With r2SCAN, we obtain for BeSO4 (I-4) an average volume per atom of 11.6 Å³ per atom. Experimentally, it has a volume of 11.59 Å³/atom (diffraction). Calculations on cubic CsBi<sub>3</sub>F<sub>10</sub> (No. 225) with HSE06 yield an average volume per atom of 16.0 Å³ per atom. With r²SCAN+rVV10, we obtain for Rb2Te (R-3) an average volume per atom of 59.7 Å³ per atom. Calculations on cubic K<sub>2</sub>LiIrO<sub>6</sub> (No. 225) with PBE yield an average volume per atom of 13.4 Å³ per atom. Calculations on monoclinic LiAg<sub>3</sub>Ru<sub>2</sub>O<sub>6</sub> (No. 12) with PBE yield an average volume per atom of 12.7 Å³ per atom. As measured, it has a volume of 12.36 Å³/atom (298 K, diffraction). Calculations on cubic Cs<sub>2</sub>HgTe (No. 225) with r²SCAN+rVV10 yield an average volume per atom of 43.4 Å³ per atom. Calculations on cubic ZrPtGe (No. 216) with PBE yield an average volume per atom of 19.9 Å³ per atom. In experiments on ZrPtGe (Pnma), the volume is 16.91 Å³/atom (295 K, diffraction). Calculations on cubic Rb<sub>2</sub>CuFeF<sub>6</sub> (No. 225) with r2SCAN yield an average volume per atom of 14.4 Å³ per atom. With r2SCAN, we obtain for cubic NH<sub>4</sub>H (No. 216) an average volume per atom of 9.3 Å³ per atom. Calculations on hexagonal Zr<sub>2</sub>PtC (No. 194) with r2SCAN yield an average volume per atom of 16.3 Å³ per atom. Calculations on claudetite (As2O3) (P21/c) with HSE06+D3 yield an average volume per atom of 15.2 Å³ per atom. When it is measured, the volume is 15.30 Å³/atom (diffraction). With r2SCAN, we obtain for cubic SrSm<sub>3</sub>C (No. 221) an average volume per atom of 29.7 Å³ per atom. With r²SCAN+U, we obtain for rhombohedral BiMnO<sub>3</sub> (No. 148) an average volume per atom of 12.4 Å³ per atom. Calculations on tetragonal Fe<sub>3</sub>GaN<sub>4</sub> (No. 121) with r2SCAN yield an average volume per atom of 11.2 Å³ per atom. With PBE, we obtain for Cs5Au2Bi (Cm) an average volume per atom of 65.9 Å³ per atom. Calculations on cubic Cs<sub>2</sub>HgCdCl<sub>6</sub> (No. 225) with r²SCAN+rVV10 yield an average volume per atom of 29.0 Å³ per atom. With r2SCAN, we obtain for triclinic ZrCCl<sub>8</sub> (No. 2) an average volume per atom of 30.2 Å³ per atom. Calculations on triclinic CoNi<sub>5</sub>Ir (No. 1) with r2SCAN yield an average volume per atom of 11.2 Å³ per atom. With r2SCAN, we obtain for K2Ag2GeSe4 (C2/c) an average volume per atom of 27.9 Å³ per atom. Calculations on hexagonal YbTe (No. 194) with PBE yield an average volume per atom of 31.6 Å³ per atom. When YbTe (Fm-3m) is measured, the volume is 32.31 Å³/atom (diffraction). Calculations on rock-salt HoTe (No. 225) with r2SCAN yield an average volume per atom of 28.5 Å³ per atom. Experimentally, HoTe (Fm-3m) has a volume of 27.98 Å³/atom (diffraction). With HSE06, we obtain for rhombohedral CdSnF<sub>6</sub> (No. 148) an average volume per atom of 17.0 Å³ per atom. In experiments on it, the volume is 15.06 Å³/atom (diffraction). With PBE, we obtain for rhombohedral Al<sub>4</sub>C<sub>3</sub> an average volume per atom of 11.7 Å³ per atom. In the lab, it shows a volume of 11.42 Å³/atom (diffraction). With r²SCAN+rVV10, we obtain for triclinic Mg<sub>5</sub>TeO<sub>6</sub>(TeO<sub>3</sub>)<sub>2</sub> (No. 1) an average volume per atom of 12.9 Å³ per atom. With PBE, we obtain for AgRuF8 (P2/m) an average volume per atom of 16.3 Å³ per atom. Calculations on Cs4PtSn4 (P42/n) with r²SCAN+rVV10 yield an average volume per atom of 41.4 Å³ per atom. With r2SCAN, we obtain for trigonal PbGe<sub>2</sub>O<sub>6</sub> (No. 149) an average volume per atom of 10.5 Å³ per atom. With r²SCAN+rVV10, we obtain for ZrSnS3 (Pnma) an average volume per atom of 24.0 Å³ per atom. As measured, it has a volume of 23.63 Å³/atom (295 K, diffraction). Calculations on monoclinic AuO(IO<sub>3</sub>) (No. 11) (spin polarization neglected) with PBE yield an average volume per atom of 17.0 Å³ per atom. With r²SCANh, we obtain for HfTi2O6 (P-3) an average volume per atom of 10.9 Å³ per atom. Calculations on NaCuMn3Se4 (Cmme) with r2SCAN yield an average volume per atom of 24.7 Å³ per atom. Calculations on EuOI (P4/nmm) with r2SCAN yield an average volume per atom of 25.8 Å³ per atom. Measurements on EuOI (P4/nmm) find a volume of 24.41 Å³/atom (diffraction).